DFT results

When Sb2OSeS [P1] is calculated with LDA, the formation energy is -0.61 eV atom⁻¹. We ran MACE-MPA-0 (machine-learned potential) on TaNi4 [I4/m] and found that its bulk modulus K is 199 GPa. We ran r2SCAN on pyrite-type PbO₂ and found that its lowest zone-center optical phonon frequency (negative if imaginary) is 28.90 cm⁻¹. When MgYAlPb₂ [P3m1] is calculated with N12, the formation energy is 0.04 eV atom⁻¹. We ran HSEsol on InGa₆As₅Sb₂ [Imm2] (-1% biaxial strain in the (001) plane) and found that its V/N is 24.3 Å³/atom. When ScPt₂Cd [I4̄m2] (on the lattice of ScPt2In) is calculated with BEEF-vdW, the average DOS within approximately ±0.2 eV of the Fermi level is 0.411 states/eV per atom and the ⟨vF⟩ is 5.263 10⁵ m/s. We ran TM on PbB₂GeO₆ [R3̄] and found that its average electron effective mass is 0.56 m_e. We ran r²SCAN+D3(BJ) on Hf₂SnS₆ [P3̄m1] (at 1 GPa) and found that its V/N is 21.9 Å³/atom. We ran DD-r²SCANH on Y₂SSe₂ [Immm] (-1.5% biaxial strain in the (100) plane) and found that its computed E_gap is 2.24 eV. We ran MN15-L on LaAgCdSb2 [P3m1] (remark: doubtful: the gap is so narrow that the bands may be crossed or inverted) and found that its computed min. direct gap is 0.664 eV. We ran HSE06 on MgAgBi [P6₃mc] and found that its computed E_gap is 0.00 eV. We ran r²SCAN+SOC on LaYCu2Al6 [Amm2] and found that its average DOS within approximately ±0.2 eV of the Fermi level is 0.251 states/eV per atom. When Cu₄ZnAl [C2/m] (+1.5% biaxial strain in the (100) plane, other dimensions held) is calculated with PBEsol, the mean NN distance is 2.572 Å, the shortest bond length from Zn to its first coordination sphere is 2.577 Å and the first-shell Zn bond distance (max.) is 2.706 Å. When TiAs [P6₃/mmc] (at 7.5 GPa) is calculated with HSE03, the V/N is 16.1 Å³/atom. We ran HISS+SOC on cubic CsTaO₃ and found that its computed E_gap is 3.41 eV. When ZrPd2Cd [Fm-3m] is calculated with HSE06, the computed E_gap is 0.00 eV. We ran r2SCAN on VRu₂Zn [P4/mmm] (at 12 GPa) and found that its relative volume change is -4.440 %. We ran PET-MAD-S 1.6 (machine-learned potential) on ZnCdGeSe₄ [I4̄] and found that its formation energy is -0.60 eV atom⁻¹. We ran PBEsol+SOC on Rb₂CuF₅ [P4/mmm] (remark: not the ground state) and found that its magnetic moment per atom is 0.12 Bohr magnetons per atom. We ran DD-RSH-CAM on CsRbLi₄F₆ [Cmmm] and found that its computed min. direct gap is 12.98 eV. We ran RPA@r²SCAN on V₂CSn MAX phase and found that its formation energy is -0.40 eV atom⁻¹. When FeB [Cmcm] (+6.75% shear strain between [100] and [001]) is calculated with r2SCAN, the average DOS within approximately ±0.2 eV of the Fermi level is 0.476 states/eV per atom, the ⟨vF⟩ is 3.821 10⁵ m/s, the near-EF spin polarization is -47.52 %, the largest local magnetic moment (spin contribution) is 2.029 μ_B, the energy difference ΔE with respect to the unstrained lattice is 24.15 meV per atom and the shearing stress is 14.15 GPa. Experimentally, unstrained FeB (Pnma) has an ordered moment of 1.1 μB (for Fe, 4 K, magnetisation). When Ag₂Cu₃Al₂ [C2/m] is calculated with HSE12, the lowest zone-center optical phonon frequency (negative if imaginary) is 71.49 cm⁻¹. When Ba₂AuO₂Cl [R3̄m] (-1% biaxial strain in the (11-20) plane) is calculated with PBEsol, the energy difference ΔE with respect to the unstrained lattice is 0.993 meV per atom and the direction-averaged in-plane stress σip (positive for tension) is -0.634 GPa. When MoPt₄ [I4/m] (+1% biaxial strain in the (001) plane) is calculated with SCAN, the computed E_gap is 0.00 eV. We ran PBEsol on Mg₃Zn₂Se₂Te₃ [R3m] (+3% biaxial strain in the (10-10) plane) (remark: doubtful) and found that its average high-frequency dielectric constant is 6.680 and its directionally averaged long-wavelength refractive index is 2.585. When BaLaAl2Ge2 [P-3m1] is calculated with PBEsol, the average DOS within approximately ±0.2 eV of the Fermi level is 0.445 states/eV per atom, the G_VRH is 45.71 GPa, the isotropic Young's modulus in the Voigt–Reuss–Hill (VRH) scheme is 109.7 GPa, the C11 is 136.8 GPa, the C12 is 37.00 GPa and the C13 is 32.84 GPa. We ran HSE06 on SrZn₃Ga [I4mm] (remark: doubtful: it includes the strain energy of another functional's geometry) and found that its formation energy is -0.27 eV atom⁻¹. When Na₂Li₂SrP₂ [R3̄m] is calculated with PBEsol, the bulk modulus K is 37 GPa. We ran PBEsol on CsNaMg2Sb2 [P4mm] (remark: doubtful) and found that its static εr is 14.0. We ran r2SCAN on Sc4Zr3TiIn4 [C2/m] and found that its formation energy is -0.41 eV atom⁻¹. We ran SevenNet-0 (machine-learned potential) on Y₂Ni₂Te [P6̄m2] (+2% biaxial strain in the (0001) plane) and found that its energy difference ΔE with respect to the unstrained lattice is 6.494 meV per atom and its direction-averaged in-plane stress σip (positive for tension) is 2.273 GPa.